compound, space group, system, functional, electron affinity [eV], expt.
orthorhombic GeS, Pnma, "sheet, 4 layers", vdW-DF-cx, 3.7, GeS (Pnma): electron affinity = 4.11 eV (photoemission ionisation energy minus band gap)
HZO, -, "(001) film, about 7 Å thick ({100} on the underlying tetragonal axes)", revTPSS, 2.0, -
InGaPAs, R3m, "(11-20) surface plane, 8.3 Å film", DFT-PBE, 3.9, -
Ga2AlPAs2, Imm2, "(010) surface plane, 11.9 Å film", PBEsol+D3, 4.3, -
lutetium fluoride, P-3m1, "(10-10) surface plane, 13.4 Å film", DFT-PBEsol, 2.1, -
zinc-blende AlP, F-43m, "(110) surface, 3.9 Å film", TPSS, 3.7, -
GeTiO3, R-3, "sheet, 1 layer", DFT-r2SCAN, 4.1, -
MgZn3O4, Amm2, "(010) surface plane, 7.9 Å film", PBEsol+D3(BJ), 5.9, -
galena (lead sulfide), -, "(110) surface plane, 8.5 Å film", DFT-HSE06, 3.1, PbS (Fm-3m): electron affinity = 4.6 eV (300 K)
beta-Si3N4, P63/m, "(0001) surface, 7.3 Å film", DFT-HSE06, 3.4, Si3N4 (amorphous): electron affinity = 2.1 eV
lonsdaleite-type tin, -, "(0001) surface plane, 3.8 Å film, hydrogen-capped", DFT-PBE, 4.2, -
Ge2Sc2Se5, P-3m1, "sheet, 1 layer", rev-vdW-DF2, 5.1, -